Simulation summary

Al2PAs (No. 156) / DFT-PBE / bulk elastic modulus 74 GPa
Al2Mg (No. 227), +0.75% biaxial strain in the (001) plane / DFT-PBEsol (remark: without LO-TO splitting) / maximum zone-center phonon frequency (no LO-TO splitting) 435 1/cm
MoW3O12 (No. 25), -2.4% biaxial strain in the (001) plane / HSE06@PBE / theoretical electronic band gap 2.0 eV
CsSb2Se4 (No. 2), +1% biaxial strain in the (001) plane / DFT (r2SCAN) / theoretical min. direct gap 1.466 eV
ZrSc2N2S2 (No. 187) / DFT (r2SCAN) / directional harmonic mean hole mass ⟨1/mh*⟩⁻¹ 0.283 m_0
Ga3InSe3S (No. 156), +1.5% biaxial strain in the (0001) plane / PBE0@PBE / theoretical electronic band gap 1.7 eV
wurtzite AlN (P63mc), at 12 GPa / MEAM (force field) / volume 10 Å³ per atom; vs experiment: AlN (P63mc) at ambient pressure: volume 10.43 Å³/atom (diffraction)
AlCl3 (No. 12), -1.5% biaxial strain in the (001) plane / PBE+D3(BJ) / theoretical electronic band gap 5.1 eV